{"formula": "Pb2Ti4O9F2", "sg": "No. 12", "xc": "r²SCAN", "lattice parameter along the a axis [Å]": 14.77, "b [Å]": 3.825, "cell length c [Å]": 10.27, "theoretical density [g cm⁻³]": 6.168, "mean distance to the closest neighbouring atom [Å]": 1.990, "conventional unit cell angle β [°]": 133.0, "lab value": "a = 14.63, b = 3.83 Å (powder, synchrotron X-ray Rietveld refinement, on the paper's own axes)"}
{"formula": "Zr6InC", "sg": "No. 148", "xc": "r²SCAN", "lattice parameter along the a axis [Å]": 8.643, "cell length c [Å]": 7.813, "theoretical density [g cm⁻³]": 6.645, "mean distance to the closest neighbouring atom [Å]": 2.380, "closest atom–atom distance [Å]": 2.265}
{"formula": "Pd2AuAl", "sg": "No. 123", "case": "Cu substitutional on Pd, 1 of 16 replaced", "xc": "r²SCAN", "lattice parameter along the a axis [Å]": 2.927, "cell length c [Å]": 7.029, "mean dopant–neighbour distance over the 13 closest atoms [Å]": 2.798, "relative variation of the volume per atom [%]": -0.412}
{"formula": "monoclinic WO3", "sg": "P21/c", "case": "Si substituting for W (site 2 of 2), 1 in 8", "xc": "r²SCAN", "lattice parameter along the a axis [Å]": 7.417, "b [Å]": 7.294, "cell length c [Å]": 10.58, "mean dopant–neighbour distance over the 6 closest atoms [Å]": 1.779, "relative variation of the volume per atom [%]": -4.267}